Relaxed structures from a DFT study of Co on B's site in BAs (F-43m)

They can include metastable forms and reference structures, such as a clean host or a free molecule. Learned potentials proposed many of the starting structures, and made any amorphous part.

A periodic cell (As64B63Co, charge -2, atomic moments summing to 1.7 μB), relaxed in r2SCAN:
128
Lattice="-9.5689 0 9.5689 0 9.5689 9.5689 -9.5689 9.5689 0" pbc="T T T"
As -3.583 3.583 3.584
As -5.978 5.978 3.587
As -8.37 8.37 3.574
As -10.757 10.757 3.57
B -4.781 4.78 4.785
B -7.179 7.179 4.783
B -9.565 9.566 4.776
B -11.951 11.951 4.778
As -5.983 3.582 5.983
As -8.37 5.976 5.978
As -3.583 5.981 5.982
As -10.762 8.373 5.973
As -5.976 8.37 5.977
As -13.159 10.763 5.975
As -8.372 10.762 5.973
As -10.762 13.158 5.975
B -7.184 4.776 7.185
B -9.569 7.174 7.173
B -4.777 7.183 7.184
B -11.962 9.566 7.173
B -7.174 9.569 7.174
B -14.356 11.95 7.183
B -9.566 11.961 7.173
B -11.951 14.355 7.183
As -8.379 3.567 8.377
As -10.764 5.976 8.371
As -5.977 5.977 8.37
As -13.161 8.373 8.372
As -8.371 8.371 8.37
As -3.569 8.378 8.375
As -15.563 10.757 8.377
As -10.765 10.764 8.369
As -5.976 10.764 8.371
As -13.159 13.159 8.37
As -8.373 13.16 8.373
As -10.757 15.562 8.375
B -9.569 4.778 9.566
B -11.962 7.174 9.566
B -7.174 7.175 9.568
B -14.357 9.567 9.57
B -9.568 9.568 9.568
B -4.777 9.569 9.566
B -16.73 11.968 9.598
B -11.962 11.962 9.568
B -7.174 11.962 9.566
B -14.351 14.354 9.576
B -9.567 14.358 9.569
B -11.966 16.733 9.596
As -10.759 3.568 10.756
As -13.158 5.975 10.763
As -8.372 5.975 10.763
As -15.559 8.37 10.764
As -10.766 8.369 10.765
As -5.974 8.372 10.763
As -17.884 10.78 10.818
As -13.159 10.764 10.764
As -8.37 10.766 10.765
As -3.569 10.759 10.757
As -15.54 13.164 10.754
As -10.764 13.159 10.763
As -5.974 13.159 10.762
As -13.161 15.543 10.755
As -8.37 15.558 10.763
As -10.777 17.89 10.812
B -11.95 4.777 11.951
B -14.351 7.179 11.955
B -9.567 7.173 11.961
B -16.716 9.588 11.986
B -11.962 9.568 11.961
B -7.174 9.567 11.961
B -19.106 11.968 11.972
B -14.355 11.963 11.96
B -9.568 11.962 11.962
B -4.777 11.952 11.951
B -16.741 14.35 11.961
B -11.962 14.356 11.96
B -7.179 14.351 11.955
B -14.349 16.742 11.961
B -9.586 16.72 11.982
B -11.967 19.107 11.969
As -10.763 5.975 13.159
As -13.158 8.37 13.16
As -8.372 8.372 13.16
As -15.538 10.758 13.165
As -10.765 10.764 13.158
As -5.975 10.764 13.158
As -17.947 13.163 13.161
As -13.157 13.158 13.15
As -8.37 13.158 13.159
As -15.549 15.55 13.154
As -10.757 15.54 13.162
As -13.161 17.948 13.16
B -14.362 9.575 14.343
B -16.743 11.962 14.348
B -11.966 11.966 14.348
B -9.575 14.363 14.342
B -11.961 16.744 14.348
B -11.95 7.182 14.357
B -9.57 9.568 14.357
B -7.183 11.95 14.357
B -19.124 14.353 14.352
B -14.352 14.354 14.352
B -16.741 16.743 14.354
B -14.351 19.125 14.35
As -13.184 10.76 15.518
As -15.554 13.157 15.547
As -10.758 13.184 15.519
As -17.947 15.543 15.541
As -13.156 15.555 15.547
As -15.542 17.949 15.541
As -10.759 8.377 15.566
As -8.378 10.757 15.565
B -12.005 9.593 16.699
B -14.356 11.965 16.738
B -9.594 12.002 16.699
B -16.744 14.355 16.742
B -11.964 14.355 16.738
B -19.106 16.732 16.736
B -14.355 16.744 16.741
B -16.731 19.107 16.736
As -10.909 10.905 17.8
As -13.185 13.185 17.942
As -15.54 15.539 17.945
As -17.883 17.884 17.924
Co -9.644 9.653 19.05
B -12.007 12.006 19.11
B -14.361 14.362 19.126
B -16.717 16.717 19.116

A periodic cell (As64B63Co, charge -1, atomic moments summing to 2.4 μB), relaxed in r2SCAN:
128
Lattice="-9.5689 0 9.5689 0 9.5689 9.5689 -9.5689 9.5689 0" pbc="T T T"
As -3.587 3.586 3.586
As -5.981 5.981 3.586
As -8.376 8.376 3.582
As -10.761 10.761 3.581
B -4.784 4.784 4.784
B -7.181 7.18 4.781
B -9.569 9.569 4.784
B -11.957 11.956 4.781
As -5.982 3.586 5.982
As -8.373 5.981 5.979
As -3.586 5.982 5.981
As -10.767 8.37 5.977
As -5.981 8.372 5.98
As -13.157 10.764 5.978
As -8.37 10.767 5.977
As -10.765 13.156 5.978
B -7.181 4.784 7.179
B -9.571 7.176 7.176
B -4.783 7.18 7.179
B -11.962 9.567 7.175
B -7.176 9.571 7.176
B -14.354 11.957 7.179
B -9.567 11.962 7.176
B -11.956 14.354 7.179
As -8.376 3.583 8.374
As -10.768 5.976 8.369
As -5.98 5.98 8.371
As -13.16 8.37 8.369
As -8.372 8.372 8.369
As -3.583 8.376 8.374
As -15.555 10.762 8.374
As -10.766 10.766 8.369
As -5.977 10.768 8.369
As -13.158 13.157 8.371
As -8.369 13.16 8.369
As -10.761 15.554 8.374
Co -9.568 0.004 9.567
B -9.569 4.786 9.567
B -11.961 7.176 9.566
B -7.177 7.177 9.568
B -14.352 9.57 9.567
B -9.569 9.569 9.567
B -4.785 9.568 9.567
B -16.721 11.986 9.582
B -11.961 11.962 9.569
B -7.176 11.961 9.566
B -14.353 14.353 9.571
B -9.569 14.353 9.567
B -11.985 16.722 9.581
As -10.762 3.584 10.759
As -13.157 5.98 10.763
As -8.371 5.979 10.765
As -15.553 8.376 10.76
As -10.767 8.372 10.764
As -5.979 8.371 10.765
As -17.862 10.844 10.843
As -13.159 10.767 10.765
As -8.372 10.766 10.764
As -3.584 10.76 10.76
As -15.536 13.17 10.757
As -10.766 13.16 10.765
As -5.98 13.157 10.763
As -13.17 15.537 10.756
As -8.375 15.553 10.761
As -10.842 17.864 10.84
B -11.958 4.783 11.956
B -14.355 7.18 11.956
B -9.568 7.177 11.96
B -16.72 9.583 11.985
B -11.961 9.571 11.96
B -7.177 9.568 11.96
B -19.124 11.986 11.984
B -14.355 11.964 11.962
B -9.57 11.962 11.96
B -4.783 11.957 11.956
B -16.743 14.352 11.962
B -11.963 14.356 11.961
B -7.18 14.354 11.956
B -14.351 16.743 11.961
B -9.583 16.722 11.983
B -11.985 19.123 11.983
As -10.763 5.979 13.155
As -13.156 8.372 13.155
As -8.371 8.371 13.159
As -15.535 10.759 13.169
As -10.768 10.768 13.159
As -5.979 10.763 13.157
As -17.948 13.17 13.168
As -13.156 13.157 13.153
As -8.373 13.157 13.156
As -10.758 15.536 13.168
As -15.551 15.551 13.153
As -13.17 17.949 13.167
B -16.743 11.963 14.35
B -11.963 16.744 14.349
B -11.957 7.179 14.352
B -14.353 9.57 14.352
B -9.569 9.57 14.351
B -11.965 11.965 14.353
B -7.179 11.958 14.353
B -19.134 14.353 14.352
B -14.353 14.354 14.35
B -9.573 14.354 14.352
B -16.743 16.743 14.354
B -14.353 19.132 14.352
As -13.171 10.759 15.534
As -15.551 13.156 15.547
As -10.759 13.17 15.535
As -17.949 15.537 15.535
As -13.156 15.552 15.547
As -15.537 17.949 15.535
As -10.762 8.375 15.551
As -8.376 10.762 15.552
B -11.986 9.583 16.717
B -14.351 11.965 16.74
B -9.584 11.986 16.718
B -16.742 14.356 16.741
B -11.965 14.352 16.74
B -19.124 16.722 16.719
B -14.355 16.743 16.741
B -16.722 19.124 16.72
As -10.846 10.845 17.86
As -13.17 13.17 17.946
As -15.537 15.537 17.947
As -17.863 17.863 17.863
B -11.987 11.986 19.123
B -14.354 14.353 19.132
B -16.721 16.722 19.123

A periodic cell (As64B63Co, charge +1, atomic moments summing to 0.9 μB), relaxed in r2SCAN:
128
Lattice="-9.5689 0 9.5689 0 9.5689 9.5689 -9.5689 9.5689 0" pbc="T T T"
Co -0.007 0.004 0.002
B -2.413 2.415 0.003
B -4.786 4.787 0.005
B -7.157 7.157 0.004
B -2.416 0.004 2.411
B -0.005 2.415 2.408
B -9.562 7.152 2.41
B -7.153 9.561 2.41
As -3.587 3.589 3.584
As -5.98 5.98 3.584
As -8.376 8.374 3.59
As -10.761 10.762 3.587
B -4.785 0.008 4.782
B -2.392 2.392 4.778
B -9.56 4.786 4.781
B -4.784 4.784 4.781
B -0.008 4.786 4.782
B -11.959 7.178 4.786
B -7.175 7.177 4.78
B -9.569 9.569 4.784
B -4.785 9.559 4.78
B -7.178 11.96 4.785
As -5.981 3.589 5.978
As -8.371 5.984 5.977
As -3.587 5.981 5.978
As -10.763 8.374 5.982
As -5.983 8.372 5.979
As -13.154 10.767 5.978
As -8.374 10.764 5.98
As -10.765 13.154 5.977
B -7.155 0.008 7.152
B -9.562 2.415 7.152
B -4.783 2.392 7.172
B -11.959 4.785 7.176
B -7.176 4.787 7.171
B -2.392 4.782 7.171
B -14.35 7.178 7.175
B -9.568 7.176 7.174
B -4.784 7.176 7.172
B -0.008 7.157 7.154
B -11.96 9.57 7.174
B -7.177 9.568 7.174
B -2.413 9.562 7.151
B -9.569 11.962 7.173
B -4.787 11.96 7.176
B -7.178 14.35 7.175
As -8.371 3.595 8.37
As -10.763 5.982 8.371
As -5.981 5.982 8.368
As -13.154 8.374 8.371
As -8.373 8.373 8.369
As -3.594 8.374 8.371
As -15.545 10.766 8.372
As -10.764 10.766 8.37
As -5.983 10.764 8.371
As -13.156 13.156 8.368
As -8.375 13.156 8.372
As -10.765 15.544 8.37
B -7.153 2.416 9.56
B -9.567 4.785 9.566
B -4.784 4.785 9.558
B -11.96 7.176 9.566
B -7.177 7.176 9.564
B -2.416 7.15 9.559
B -14.349 9.571 9.565
B -9.569 9.569 9.566
B -4.787 9.568 9.565
B -11.961 11.961 9.565
B -7.176 11.962 9.565
B -9.57 14.35 9.566
As -10.764 3.596 10.761
As -13.157 5.983 10.763
As -8.373 5.983 10.761
As -15.541 8.374 10.758
As -10.765 8.373 10.762
As -5.984 8.373 10.761
As -17.854 10.849 10.842
As -13.154 10.765 10.761
As -8.372 10.766 10.761
As -3.593 10.763 10.758
As -15.534 13.173 10.767
As -10.764 13.154 10.762
As -5.981 13.156 10.762
As -13.172 15.534 10.769
As -8.374 15.543 10.76
As -10.85 17.853 10.845
B -11.962 4.788 11.959
B -7.178 4.786 11.957
B -14.352 7.177 11.959
B -9.569 7.176 11.957
B -4.787 7.178 11.957
B -11.96 9.569 11.957
B -7.177 9.57 11.957
B -14.351 11.96 11.957
B -9.567 11.961 11.958
B -4.784 11.961 11.958
B -11.96 14.35 11.958
B -7.175 14.352 11.958
As -10.766 5.982 13.154
As -13.155 8.373 13.152
As -8.373 8.373 13.151
As -15.536 10.772 13.169
As -10.764 10.766 13.151
As -5.982 10.767 13.152
As -17.937 13.171 13.17
As -13.157 13.156 13.155
As -8.371 13.156 13.153
As -15.548 15.549 13.156
As -10.772 15.536 13.169
As -13.172 17.936 13.17
B -11.962 7.177 14.349
B -7.178 7.178 14.348
B -9.568 9.57 14.346
B -11.959 11.96 14.349
B -7.176 11.961 14.349
B -14.352 14.352 14.351
As -10.763 8.375 15.539
As -13.173 10.771 15.532
As -8.375 10.765 15.541
As -15.549 13.157 15.548
As -10.769 13.172 15.531
As -17.936 15.537 15.535
As -13.157 15.549 15.548
As -15.536 17.936 15.533
As -10.847 10.849 17.853
As -13.174 13.173 17.935
As -15.537 15.537 17.932
As -17.862 17.866 17.859

A periodic cell (As27B26Co, charge +1, net moment 1 μB), relaxed in HSE06:
54
Lattice="-7.1767 0 7.1767 0 7.1767 7.1767 -7.1767 7.1767 0" pbc="T T T"
B -4.751 4.75 0.002
Co -7.176 7.178 0.023
B -2.409 0.022 2.397
B -4.788 2.389 2.403
B -7.161 4.763 2.4
B -2.388 4.79 2.403
B -4.767 7.157 2.397
As -3.588 3.589 3.587
As -5.984 5.984 3.585
As -8.368 8.372 3.585
B -4.774 0.006 4.78
B -7.18 2.409 4.777
B -2.388 2.391 4.78
B -9.567 4.787 4.785
B -4.787 4.788 4.78
B -7.176 7.178 4.782
B -2.402 7.172 4.78
B -4.785 9.569 4.785
B -7.172 11.947 4.777
As -5.99 3.602 5.971
As -8.371 5.984 5.974
As -3.599 5.99 5.973
As -10.753 8.366 5.972
As -5.981 8.372 5.974
As -8.362 10.753 5.971
B -4.768 2.411 7.134
B -2.407 4.768 7.134
B -9.601 2.428 7.179
B -7.177 4.793 7.179
B -9.563 7.176 7.179
B -4.79 7.179 7.179
B -7.175 9.562 7.179
As -8.376 3.603 8.365
As -10.753 5.975 8.364
As -5.984 5.987 8.371
As -8.368 8.368 8.371
As -3.599 8.38 8.364
As -10.764 10.766 8.384
As -5.976 10.753 8.365
As -13.047 8.488 8.479
As -8.482 13.044 8.479
B -7.191 2.415 9.576
B -4.789 4.791 9.569
B -7.176 7.178 9.578
B -9.563 9.565 9.569
As -8.364 5.985 10.772
As -10.759 8.377 10.769
As -5.988 8.371 10.772
As -13.156 10.768 10.766
As -8.373 10.764 10.766
As -10.77 13.155 10.769
As -8.482 8.493 13.106
As -13.047 13.039 13.106
As -10.764 10.766 13.156

A periodic cell (As27B26Co, net moment 2 μB), relaxed in HSE06:
54
Lattice="-7.1767 0 7.1767 0 7.1767 7.1767 -7.1767 7.1767 0" pbc="T T T"
Co -7.176 7.178 0.01
B -2.41 0.01 2.419
B -0.006 2.417 2.421
B -7.169 4.762 2.421
B -4.765 7.169 2.419
As -3.588 3.59 3.585
As -5.979 5.98 3.599
As -8.373 8.376 3.599
B -4.781 4.783 4.795
B -7.176 7.178 4.793
B -9.571 9.572 4.795
As -5.993 3.587 5.974
As -8.375 5.98 5.979
As -3.583 5.994 5.975
As -10.769 8.362 5.975
As -5.977 8.376 5.979
As -8.359 10.769 5.974
B -4.792 2.388 7.156
B -7.178 4.785 7.18
B -2.384 4.791 7.156
B -9.571 7.175 7.181
B -4.781 7.181 7.181
B -7.174 9.57 7.18
As -8.375 3.586 8.363
As -10.771 5.977 8.363
As -5.981 5.984 8.366
As -8.371 8.372 8.366
As -3.581 8.378 8.363
As -10.764 10.766 8.377
As -5.977 10.77 8.363
As -13.084 8.452 8.508
As -8.445 13.08 8.508
B -9.567 4.788 9.567
B -4.788 4.789 9.569
B -7.176 7.178 9.568
B -9.565 9.566 9.569
B -4.785 9.567 9.567
As -8.369 5.983 10.762
As -10.758 8.369 10.766
As -5.983 8.372 10.762
As -13.162 10.771 10.765
As -8.367 10.762 10.765
As -10.77 13.163 10.766
B -9.584 7.188 11.937
B -7.19 9.589 11.935
B -14.339 11.943 11.935
B -11.945 14.344 11.937
B -11.958 9.573 11.961
B -9.571 11.96 11.961
As -8.457 8.467 13.072
As -13.072 13.065 13.072
As -10.764 10.766 13.164
B -9.587 9.592 14.332
B -11.942 11.941 14.332

A periodic cell (As27B26Co, charge -2, net moment 2 μB), relaxed in HSE06 with forces of up to 0.19 eV/Å left:
54
Lattice="-7.1767 0 7.1767 0 7.1767 7.1767 -7.1767 7.1767 0" pbc="T T T"
As -3.588 3.59 3.592
As -5.984 5.986 3.574
As -8.368 8.37 3.574
B -9.571 4.782 4.793
B -4.791 4.793 4.798
B -7.176 7.178 4.79
B -9.561 9.562 4.798
B -4.781 9.574 4.793
As -5.984 3.58 5.985
As -8.372 5.981 5.983
As -3.577 5.987 5.984
As -10.775 8.369 5.984
As -5.979 8.374 5.983
As -8.367 10.776 5.985
B -7.176 4.785 7.189
B -9.57 7.178 7.189
B -4.782 7.178 7.189
B -11.949 9.582 7.211
B -7.177 9.571 7.189
B -9.579 11.95 7.211
As -8.368 3.577 8.375
As -10.778 5.986 8.376
As -5.98 5.982 8.383
As -13.132 8.401 8.403
As -8.372 8.374 8.383
As -3.574 8.37 8.376
As -10.764 10.766 8.364
As -5.984 10.779 8.376
As -8.396 13.131 8.403
B -9.56 4.794 9.576
B -11.962 7.206 9.581
B -7.176 7.178 9.592
B -14.325 9.57 9.581
B -9.572 9.574 9.583
B -4.792 9.562 9.576
B -11.957 11.958 9.583
B -7.203 11.962 9.581
B -9.567 14.326 9.581
As -8.369 5.984 10.792
As -10.776 8.364 10.756
As -5.983 8.371 10.792
As -13.167 10.755 10.757
As -8.362 10.777 10.756
As -10.753 13.168 10.756
B -9.6 7.215 11.949
B -11.928 14.317 11.949
B -7.212 9.603 11.952
B -14.317 11.93 11.952
As -8.501 8.507 13.08
As -13.028 13.026 13.08
As -10.764 10.766 13.173
Co -7.176 7.178 14.192
B -9.6 9.604 14.347
B -11.928 11.928 14.347

A periodic cell (As27B26Co, charge +2), relaxed in HSE06 with forces of up to 0.21 eV/Å left:
54
Lattice="-7.1767 0 7.1767 0 7.1767 7.1767 -7.1767 7.1767 0" pbc="T T T"
B -2.4 2.402 0.002
B -4.776 4.777 0.001
Co -7.177 7.177 0.141
B -2.419 0.036 2.405
B -4.782 2.397 2.387
B -0.025 2.423 2.407
B -7.151 4.756 2.407
B -2.394 4.782 2.387
B -4.756 7.143 2.405
As -3.588 3.59 3.576
As -5.984 5.984 3.591
As -8.368 8.372 3.592
B -4.784 0.039 4.775
B -7.149 2.393 4.776
B -2.392 2.396 4.769
B -9.567 4.786 4.792
B -4.784 4.784 4.77
B -0.027 4.785 4.775
B -2.391 7.14 4.775
B -7.176 7.177 4.781
B -4.785 9.57 4.792
As -5.984 3.608 5.968
As -8.37 5.986 5.976
As -3.608 5.985 5.969
As -10.743 8.372 5.969
As -5.983 8.37 5.976
As -8.368 10.747 5.969
B -4.75 2.428 7.116
B -2.425 4.751 7.116
B -7.177 4.791 7.173
B -9.564 7.177 7.174
B -4.789 7.179 7.174
B -7.174 9.565 7.174
As -8.374 3.602 8.36
As -10.752 5.976 8.358
As -5.986 5.988 8.363
As -8.367 8.368 8.362
As -3.6 8.379 8.358
As -10.764 10.766 8.407
As -5.978 10.755 8.361
As -13.008 8.526 8.49
As -8.521 13.006 8.491
B -4.796 4.798 9.568
B -7.176 7.178 9.564
B -9.556 9.557 9.567
As -8.37 5.979 10.746
As -5.981 8.376 10.746
As -10.752 8.389 10.779
As -13.145 10.778 10.778
As -8.384 10.753 10.779
As -10.777 13.144 10.779
As -8.424 8.425 13.098
As -13.105 13.107 13.098
As -10.764 10.766 13.157

A periodic cell (As27B26Co, charge -4), relaxed in HSE06 with forces of up to 0.13 eV/Å left:
54
Lattice="-7.1767 0 7.1767 0 7.1767 7.1767 -7.1767 7.1767 0" pbc="T T T"
B -7.193 4.753 2.44
B -9.577 7.147 2.444
As -3.575 3.586 3.574
As -5.971 5.979 3.568
As -8.356 8.37 3.569
B -7.189 2.439 4.761
B -4.767 4.798 4.799
B -7.165 7.172 4.792
B -9.545 9.568 4.799
As -5.972 3.587 5.963
As -8.371 5.967 5.967
As -3.539 5.988 5.973
As -10.762 8.359 5.966
As -5.96 8.374 5.968
As -8.353 10.79 5.974
B -9.557 2.417 7.149
Co -0.154 7.034 7.053
B -7.161 4.788 7.183
B -9.551 7.176 7.184
B -4.752 7.181 7.181
B -11.996 9.522 7.194
B -7.157 9.581 7.18
B -9.57 11.941 7.218
As -13.236 8.287 8.318
As -8.359 3.577 8.359
As -10.766 5.978 8.356
As -5.957 5.989 8.359
As -8.354 8.376 8.36
As -3.537 8.37 8.359
As -10.788 10.727 8.35
As -5.968 10.795 8.359
As -8.412 13.095 8.504
B -14.32 9.54 9.549
B -9.542 4.799 9.571
B -11.984 7.191 9.551
B -7.166 7.173 9.574
B -9.558 9.566 9.575
B -4.781 9.556 9.559
B -11.947 11.958 9.574
As -10.755 8.354 10.737
As -13.152 10.763 10.735
As -8.353 5.982 10.765
As -5.965 8.373 10.77
As -8.361 10.756 10.76
As -10.757 13.161 10.766
B -11.92 14.315 11.943
B -9.536 7.227 11.952
B -11.945 9.569 11.953
B -9.567 11.946 11.97
B -14.292 11.961 11.951
As -8.398 8.486 13.092
As -13.064 13.107 13.103
As -10.764 10.754 13.162
B -11.935 11.952 14.323

A periodic cell (As27B26Co, charge -4), relaxed in HSE06 with forces of up to 0.14 eV/Å left:
54
Lattice="-7.1767 0 7.1767 0 7.1767 7.1767 -7.1767 7.1767 0" pbc="T T T"
As -3.576 3.585 3.57
As -5.981 5.986 3.558
As -8.354 8.357 3.558
B -4.784 4.79 4.785
B -7.167 7.173 4.798
B -9.548 9.554 4.785
As -5.978 3.571 5.974
As -8.365 5.973 5.97
As -3.564 5.981 5.974
As -10.767 8.361 5.974
As -5.966 8.373 5.974
As -8.358 10.776 5.976
B -7.171 4.778 7.185
B -9.559 7.169 7.186
B -4.768 7.176 7.188
B -11.952 9.564 7.211
B -7.164 9.57 7.186
B -9.571 11.943 7.219
As -10.76 10.755 8.35
As -8.359 3.562 8.355
As -10.777 5.98 8.355
As -5.974 5.98 8.363
As -13.165 8.354 8.357
As -8.358 8.365 8.363
As -3.557 8.367 8.357
As -5.972 10.783 8.355
As -8.383 13.128 8.422
B -9.551 4.788 9.557
B -11.955 7.212 9.568
B -7.168 7.171 9.585
B -14.305 9.559 9.568
B -9.561 9.565 9.577
B -4.782 9.557 9.564
B -7.202 11.945 9.583
B -11.951 11.954 9.577
B -9.572 14.311 9.586
As -8.363 5.977 10.772
As -10.763 8.356 10.752
As -5.973 8.365 10.775
As -13.162 10.754 10.753
As -8.348 10.759 10.759
As -10.756 13.165 10.758
B -9.579 7.217 11.946
B -7.208 9.591 11.947
B -14.301 11.94 11.95
B -11.922 14.305 11.944
B -11.942 9.574 11.969
B -9.568 11.946 11.97
As -8.43 8.456 13.095
As -13.063 13.084 13.096
As -10.756 10.76 13.165
Co -7.224 7.117 14.224
B -9.57 9.581 14.327
B -11.936 11.944 14.328

A periodic cell (As27B26Co, charge -3, net moment 1 μB), relaxed in HSE06:
54
Lattice="-7.1767 0 7.1767 0 7.1767 7.1767 -7.1767 7.1767 0" pbc="T T T"
As -3.588 3.59 3.583
As -5.985 5.986 3.571
As -8.367 8.37 3.571
B -9.573 4.78 4.802
B -4.791 4.793 4.798
B -7.176 7.178 4.798
B -9.561 9.562 4.798
B -4.779 9.576 4.801
As -5.986 3.583 5.983
As -8.374 5.98 5.978
As -3.58 5.988 5.983
As -10.772 8.368 5.983
As -5.978 8.375 5.978
As -8.366 10.773 5.983
B -9.599 2.427 7.176
B -7.18 4.785 7.194
B -9.569 7.174 7.194
B -4.783 7.182 7.194
B -11.953 9.579 7.213
B -7.172 9.57 7.194
B -4.753 11.928 7.176
B -9.576 11.953 7.213
As -8.372 3.579 8.369
As -10.776 5.981 8.369
As -5.982 5.985 8.372
As -13.137 8.396 8.405
As -8.37 8.371 8.372
As -3.576 8.374 8.37
As -10.764 10.766 8.361
As -5.98 10.777 8.369
As -8.392 13.136 8.405
B -9.558 4.795 9.579
B -11.958 7.204 9.584
B -7.176 7.178 9.589
B -14.327 9.573 9.582
B -9.57 9.572 9.585
B -4.794 9.56 9.579
B -11.959 11.96 9.585
B -7.202 11.959 9.582
B -9.57 14.328 9.584
As -8.368 5.986 10.782
As -10.774 8.361 10.757
As -5.984 8.37 10.782
As -13.17 10.757 10.757
As -8.359 10.775 10.757
As -10.755 13.171 10.757
B -9.597 7.216 11.953
B -7.212 9.6 11.955
B -14.317 11.932 11.955
B -11.932 14.317 11.953
As -8.498 8.504 13.081
As -13.031 13.028 13.081
As -10.764 10.766 13.175
Co -7.176 7.178 14.194

A periodic cell (As27B26Co, charge -4, net moment 2 μB), relaxed in HSE06 with forces of up to 0.11 eV/Å left:
54
Lattice="-7.1767 0 7.1767 0 7.1767 7.1767 -7.1767 7.1767 0" pbc="T T T"
As -3.589 3.589 3.578
As -5.986 5.988 3.568
As -8.365 8.368 3.568
B -9.577 4.776 4.802
B -4.792 4.794 4.797
B -7.177 7.177 4.803
B -9.56 9.562 4.796
As -5.986 3.575 5.981
As -8.375 5.979 5.981
As -3.573 5.989 5.981
As -10.78 8.368 5.981
As -5.979 8.376 5.98
As -8.365 10.78 5.982
B -7.179 4.78 7.194
B -9.574 7.174 7.194
B -4.779 7.182 7.195
B -11.956 9.577 7.219
B -7.172 9.575 7.195
B -9.572 11.955 7.218
As -8.371 3.567 8.368
As -10.787 5.983 8.367
As -5.983 5.984 8.371
As -13.159 8.375 8.391
As -8.369 8.371 8.371
As -3.564 8.372 8.368
As -10.764 10.767 8.364
As -5.982 10.79 8.368
As -8.369 13.158 8.39
B -9.558 4.796 9.571
B -11.964 7.215 9.584
B -7.176 7.178 9.593
B -14.317 9.567 9.583
B -9.569 9.571 9.588
B -4.795 9.558 9.57
B -11.961 11.961 9.588
B -7.213 11.967 9.583
B -9.564 14.318 9.585
As -8.369 5.985 10.785
As -10.771 8.363 10.759
As -5.982 8.371 10.786
As -13.169 10.76 10.761
As -8.36 10.771 10.761
As -10.758 13.169 10.759
B -9.593 7.223 11.952
B -11.952 9.58 11.979
B -7.22 9.593 11.956
B -14.309 11.939 11.956
B -11.936 14.308 11.952
As -8.462 8.467 13.097
As -13.068 13.065 13.097
As -10.764 10.766 13.175
Co -7.175 7.179 14.197
B -9.586 9.589 14.342
B -11.943 11.943 14.342

A periodic cell (As27B26Co), relaxed in HSE06 with forces of up to 0.28 eV/Å left:
54
Lattice="-7.1767 0 7.1767 0 7.1767 7.1767 -7.1767 7.1767 0" pbc="T T T"
B -2.474 2.477 0.04
B -4.702 4.702 0.041
B -2.384 0.009 2.379
B -4.796 2.381 2.437
B -2.379 4.798 2.437
B -4.791 7.17 2.379
As -3.588 3.59 3.607
As -5.983 5.983 3.579
As -8.369 8.372 3.579
B -7.207 2.429 4.794
B -9.566 4.789 4.786
B -4.792 4.794 4.792
B -11.936 7.153 4.798
B -7.176 7.178 4.784
B -2.416 7.203 4.798
B -9.56 9.561 4.792
B -4.786 9.566 4.786
B -7.146 11.926 4.793
As -5.992 3.603 5.98
As -8.371 5.984 5.978
As -3.598 5.993 5.981
As -10.753 8.362 5.981
As -5.981 8.372 5.978
As -8.361 10.752 5.979
B -4.788 2.391 7.149
B -2.387 4.788 7.149
B -7.181 4.795 7.192
B -9.561 7.172 7.192
B -4.791 7.183 7.192
B -7.171 9.56 7.192
As -8.381 3.609 8.385
As -10.746 5.971 8.386
As -5.984 5.988 8.384
As -13.155 8.376 8.37
As -8.368 8.368 8.384
As -3.606 8.384 8.386
As -5.971 10.746 8.386
As -10.764 10.766 8.366
As -8.373 13.156 8.37
B -7.179 2.387 9.555
B -7.176 7.178 9.6
B -9.57 9.574 9.568
B -11.958 11.959 9.568
B -7.173 11.968 9.555
As -10.777 8.377 10.749
As -13.153 10.747 10.745
As -8.375 10.785 10.745
As -10.752 13.155 10.749
As -8.356 5.994 10.811
As -5.997 8.362 10.81
As -8.554 8.572 13.163
As -10.765 10.766 13.151
As -12.975 12.961 13.163
Co -7.176 7.177 14.084

A periodic cell (As27B26Co, charge -1, net moment 1 μB), relaxed in HSE06:
54
Lattice="-7.1767 0 7.1767 0 7.1767 7.1767 -7.1767 7.1767 0" pbc="T T T"
B -4.784 2.391 2.408
B -7.175 4.79 2.416
B -9.559 7.178 2.414
B -4.785 7.188 2.414
B -7.168 9.575 2.416
As -3.583 3.594 3.601
As -5.973 5.984 3.604
As -8.37 8.382 3.603
B -9.567 4.787 4.793
B -4.778 4.791 4.812
B -7.172 7.183 4.803
B -9.565 9.574 4.812
As -5.989 3.587 5.986
As -8.371 5.984 5.988
As -3.572 6 5.987
As -10.771 8.365 5.987
As -5.972 8.381 5.988
As -8.354 10.778 5.985
B -9.599 2.438 7.175
B -11.921 4.751 7.175
B -7.175 4.789 7.194
B -9.568 7.179 7.194
B -4.775 7.186 7.194
B -11.981 9.553 7.185
B -7.169 9.576 7.194
B -9.539 11.989 7.185
As -8.37 3.588 8.38
As -10.771 5.984 8.379
As -5.975 5.988 8.38
As -13.164 8.375 8.448
As -8.368 8.378 8.381
As -3.572 8.382 8.379
As -10.76 10.771 8.366
As -5.973 10.778 8.38
As -8.357 13.166 8.448
B -9.559 4.798 9.585
B -7.172 7.183 9.587
B -9.567 9.579 9.576
B -11.953 11.964 9.576
As -8.362 5.991 10.787
As -10.77 8.373 10.756
As -5.981 8.374 10.787
As -13.159 10.759 10.755
As -8.361 10.783 10.755
As -10.75 13.17 10.757
B -9.592 7.214 11.946
B -7.202 9.608 11.944
B -14.318 11.933 11.944
B -11.928 14.328 11.946
B -11.953 9.578 11.969
As -8.498 8.522 13.084
As -13.022 13.02 13.084
As -10.76 10.771 13.175
Co -7.172 7.183 14.192
